DFT results

At the HISS level, the (100) facet of sodium magnesium tin selenide (Na$_2$MgSnSe$_4$) (space group I-4) (17.2 Å film) shows an ionization potential of 6.73 eV.

According to hybrid DFT (HSE06), the (11-20) facet of Cd$_3$S$_2$Te$_3$Zn$_2$ (space group R3m) (6.4 Å film) has an ionization potential of 5.97 eV.

According to DFT (PBEsol), the (11-20) facet of sodium lithium lanthanum phosphide (NaLi$_2$LaP$_2$) (space group P-3m1) (4.3 Å film) has an ionization potential of 3.69 eV.

At the vdW-DF3-opt1 level, the (100) surface of BeHgS2 (space group Pmn21) (7.4 Å film) shows an ionization potential of 6.27 eV.

According to sX-LDA, the (100) facet of sodium lithium telluride (NaLiTe) (space group P4/nmm) (11.2 Å film) has an ionization potential of 5.10 eV.

At the r2SCAN+SOC level, the (110) surface of CdHgS2 (space group I-42d) (8.3 Å film) shows an ionization potential of 5.98 eV.

According to DFT (PBEsol), the (110) surface plane of Rb2NaRhF6 (rubidium sodium rhodium fluoride) (space group Fm-3m) (film 9.0 angstroms in thickness) has an ionization potential of 4.92 eV.

According to hybrid DFT (HSE06), the (100) surface of CsLi2Sb (space group Pmmn) (4.8 Å film) has an ionization potential of 2.99 eV.

According to DFT (LDA), the (010) facet of Cd$_2$OS (space group Cm) (7.7 Å film) has an ionization potential of 5.96 eV.

At the HSE06+D3 level, an isolated sheet of HfSe$_3$TeZr (space group C2/m) (1 layer) shows an ionization potential of 5.63 eV.

According to HISS, the (100) surface of SnS (space group I4/m) (11.1 Å film) has an ionization potential of 5.76 eV. As measured, SnS (orthorhombic (GeS-type, Pnma)) has an ionisation energy of 4.87 eV ((100) face, XPS secondary cut-off).

According to HSE06+D3, an isolated sheet of γ-indium monoselenide (space group R3m) (1 layer) has an ionization potential of 6.46 eV.

At the DFT (LDA) level, an isolated sheet of Ge$_2$SSe (space group P2$_1$/c) (2 layers) shows an ionization potential of 4.99 eV. Experiment gives Ge2SSe (alloy, Pnma) an ionisation energy of 5.6 eV (XPS).

At the hybrid DFT (HSE06) level, an isolated sheet of S$_5$Se$_5$Sn$_4$Ti shows an ionization potential of 6.47 eV.

At the hybrid DFT (HSE06) level, the (101) facet of copper zinc chloride (Cu$_2$ZnCl$_4$) (space group I-42m) (4.7 Å film) shows an ionization potential of 6.80 eV.

According to hybrid DFT (HSE06), the (100) facet of Cu$_2$GaInSe$_2$Te$_2$ (space group C2) (14.7 Å film) has an ionization potential of 5.30 eV.